Within r2SCAN, MgAuIn (F-43m) is found to have a shear modulus μ of 23 GPa and an E-modulus of 63 GPa.
orthorhombic Nb15NaN16 (#42) was studied in r2SCAN, where its bulk elastic modulus equals 313 GPa.
Within HSE06, KTb2CuS4 (Cmcm) (remark: 4f levels left out) is found to have a theoretical minimum direct energy gap of 2.01 eV and a bandgap calculated with spin–orbit coupling (SOC) of 1.83 eV.
Within G0W0@r2SCAN (with r2SCAN's spin-orbit coupling added), hexagonal Ga2CaP2 (#194) is found to have a minimum vertical band gap from one-shot GW with spin-orbit coupling of 1.68 eV and a theoretical direct QP gap minus fundamental QP gap (G_0W_0, SOC included) of 0.66 eV.
Within r2SCAN, tetragonal TaGdSi (#129) is found to have a magnetic moment per atom of 2.57 Bohr magnetons per atom.
Within HSE06+D3, tellurite (TeO2) is found to have an average volume per atom of 15.0 Å³ per atom. In experiments on TeO2 (Pbca), the volume is 15.36 Å³/atom (diffraction).
Within r2SCAN, triclinic CuGa8B7F32 (#1) is found to have a shear modulus μ of 4 GPa and an E-modulus of 10 GPa.
Within HSE06, orthorhombic In6Ba4O13 (#45) is found to have an average volume per atom of 15.7 Å³ per atom. Experimentally, In6Ba4O13 (Iba2) has a volume of 15.51 Å³/atom (diffraction).
Within r2SCAN+U, orthorhombic V3Mn2O8 (#29) is found to have a site magnetic moment (max.) of 4.10 Bohr magnetons, a net magnetization of 1.05 T and an energy of the lowest non-ferromagnetic order relative to the ferromagnetic state of 1 meV per magnetic atom.
A neutral oxygen-site vacancy in orthorhombic Ti3CO2 (#70) was studied in r2SCAN, where its M_tot(with vacancy) − M_tot(pristine) equals 0.00 Bohr magnetons.
rhombohedral Sc4TeS2(10-17) (#166) was studied in r2SCAN (remark: on (10−17), next to Sc), where its r2SCAN H2* dissociation barrier equals 0.06 eV, its r2SCAN energy of H2 fragments coadsorbed on neighboring sites equals -2.37 eV and its r²SCAN transition state energy for dissociative chemisorption of H2 equals -0.12 eV.
Within r2SCAN, a neutral oxygen-site vacancy in delafossite CuSmO2 (remark: 4f moments left out) is found to have a M_tot(with vacancy) − M_tot(pristine) of 0.00 Bohr magnetons.
Within r2SCAN, rhombohedral MnCoCa3O6(11-20) (#167) is found to have a surface formation energy of 1.17 J m⁻².
Within G0W0@r2SCAN, with spin-orbit coupling where it matters, averaged at 300 K, rhombohedral NbNaO3 (#161) (start: r²SCAN, carriers: electrons) is found to have a mean G₀W₀ electron effective mass of 1.42 m0.
BaHf4N6 (Cmcm) was studied in r2SCANh, where its average volume per atom equals 13.5 Å³ per atom.
monoclinic HfLu11Sb3SiO28 (#12) was studied in HSEsol, where its average volume per atom equals 11.9 Å³ per atom.
orthorhombic B31AsN32 (#44) was studied in HSE06+D3, where its magnetic moment per atom equals 0.00 Bohr magnetons per atom.
trigonal Ti2MnSr3O9(01-12) (#164) was studied in RPBE, where its adsorption energy of intact N2 (RPBE) equals -0.12 eV.
Within band alignment in G0W0 (on r2SCAN's bands), trigonal GaInSe2(0001) (#156) (remark: from the mean of two faces 0.5 eV apart) is found to have an E_vac − E_VBM at the G0W0 level of 5.64 eV and an EA (G0W0, most stable surface) of 4.46 eV.
AlS (R3m) was studied in HSE06+D3, where its formation energy equals -0.97 eV atom⁻¹.
Within r2SCAN, orthorhombic Sn4La3(021) (#63) is found to have a surface formation energy of 0.76 J m⁻².
Interstitial hydrogen in hexagonal PdNdP (#194) was studied in r2SCAN (remark: 4f moments left out), where its ΔM_tot of the cell on adding one H atom equals 0.00 Bohr magnetons.
cubic GeSi3Te4 (#221) was studied in HSE06, where its theoretical band gap equals 0.00 eV.
Within HSE06, trigonal VRu5Ca24O36 (#147) is found to have an average volume per atom of 12.7 Å³ per atom.
rhombohedral BiSb3Te3 (#166) was studied in r2SCAN+rVV10, where its shear modulus μ equals 22 GPa and its E-modulus equals 53 GPa.
CaFe2O4-type Sc2SrO4(101) was studied in r2SCAN, where its surface formation energy equals 1.48 J m⁻².
Within r2SCAN, rhombohedral Fe9Sc2Th(01-12) (#166) is found to have an electron work function of 3.82 eV.
monoclinic Nb3InO9 (#4) was studied in r2SCAN, where its shear modulus μ equals 43 GPa and its E-modulus equals 111 GPa.
rhombohedral MgSb2Te4 (#166) was studied in r2SCAN+rVV10, where its average volume per atom equals 31.2 Å³ per atom.
Within RPBE, cubic Co4Mn3Ge (#229) (remark: on (110)) is found to have a PZC (RPBE) of -0.35 V and an EDL capacitance calculated with the RPBE functional of 20.1 μF/cm².
orthorhombic GaZrHf2N (#63) was studied in r2SCAN+rVV10, where its elongation ratio of the Wulff shape equals 1.04, its Wulff shape flatness equals 1.02, its percentage area of the main crystallographic form in the equilibrium habit equals 35 %, its average surface energy γ_avg of the Wulff particle equals 2.315 J m⁻², its energy of formation of a 5 nm nanocrystal equals -0.884 eV atom⁻¹ and its Wulff shape sphericity Ψ equals 0.94.
PbHg15Cd16O32 (C2/m) was studied in r2SCANh, where its formation energy equals -0.83 eV atom⁻¹.